Cs2NaLiHfO4 [No. 2]
functional: HSE
atomic volume: 20.3 Å³/atom

rhombohedral neodymium oxyfluoride
functional: r2SCAN+rVV10
atomic volume: 14.8 Å³/atom
experimental value: volume = 14.74 Å³/atom (diffraction)

WMo2O6 [P-31m]
functional: r2SCAN+U
atomic volume: 11.3 Å³/atom

Ta9IrSb2 [No. 115]
functional: r2SCAN+rVV10
atomic volume: 17.7 Å³/atom

trititanium pentoxide [No. 12], non-spin-polarized
functional: r²SCAN
atomic volume: 10.6 Å³/atom
experimental value: Ti3O5 (C2/m): volume = 10.93 Å³/atom (diffraction)

CuAlTeSe [No. 9]
functional: r2SCAN+rVV10
atomic volume: 24.1 Å³/atom

Li3TlF6 [No. 146]
functional: r2SCAN+rVV10
atomic volume: 10.6 Å³/atom

La2BiTe3 [No. 49]
functional: r2SCAN+rVV10
atomic volume: 32.3 Å³/atom

MgSi7C7 [No. 156]
functional: HSE
atomic volume: 10.6 Å³/atom

LaSnTe [No. 129]
functional: r2SCAN+rVV10
atomic volume: 31.4 Å³/atom

CdBeS2 [No. 122]
functional: HSE
atomic volume: 19.0 Å³/atom

ScZr4C4O [No. 139]
functional: r²SCAN
atomic volume: 12.8 Å³/atom

KZnGa3P4 [R3m]
functional: GGA-PBEsol
atomic volume: 21.1 Å³/atom

ordered In0.5Al0.5Se [No. 140]
functional: r2SCAN+rVV10
atomic volume: 25.3 Å³/atom

mercury sulfide [No. 205]
functional: HSEsol
atomic volume: 22.4 Å³/atom
experimental value: HgS (F-43m): volume = 25.05 Å³/atom (diffraction)

antifluorite Be2Si
functional: r²SCAN
atomic volume: 12.3 Å³/atom

Ra6Zr2Ti3SnO18 [No. 164]
functional: HSE
atomic volume: 13.9 Å³/atom

TeSeO4 [Pmc21]
functional: r2SCAN+rVV10
atomic volume: 14.2 Å³/atom
experimental value: TeSeO4 (P1): volume = 15.14 Å³/atom (diffraction)

barium iodide [No. 205]
functional: HSE
atomic volume: 51.2 Å³/atom
experimental value: BaI2 (Pnma): volume = 42.18 Å³/atom (diffraction)

HgGa2Si6Se2 [No. 166]
functional: r2SCAN+rVV10
atomic volume: 23.1 Å³/atom

ScTaBe7 [R-3m]
functional: r²SCAN
atomic volume: 10.8 Å³/atom

Zr3B4S [No. 194]
functional: r²SCAN
atomic volume: 12.0 Å³/atom

ordered MgSnAs1.5P0.5 [No. 5]
functional: r2SCAN+rVV10
atomic volume: 26.7 Å³/atom

NbO2 [Cmmm]
functional: r2SCAN+rVV10
atomic volume: 11.7 Å³/atom
experimental value: NbO2 (I41/a): volume = 11.71 Å³/atom (diffraction)

YBeAl [No. 187]
functional: GGA-PBEsol
atomic volume: 18.5 Å³/atom

TiTa3 [No. 12]
functional: r²SCAN
atomic volume: 17.8 Å³/atom

Ti3BeB5 [No. 51]
functional: r²SCAN
atomic volume: 8.9 Å³/atom

NaNpO4 [Cmmm]
functional: r2SCAN+U
atomic volume: 14.2 Å³/atom

epsilon-niobium nitride
functional: r²SCAN
atomic volume: 10.7 Å³/atom
experimental value: NbN (Fm-3m): volume = 10.50 Å³/atom (diffraction)

VMn7Co4Zn2Ga2 [No. 111]
functional: r²SCAN
atomic volume: 12.7 Å³/atom

Zn2GeTe4 [I-4]
functional: r2SCAN+rVV10
atomic volume: 29.6 Å³/atom

NaCl-type scandium monoxide
functional: r²SCAN
atomic volume: 11.0 Å³/atom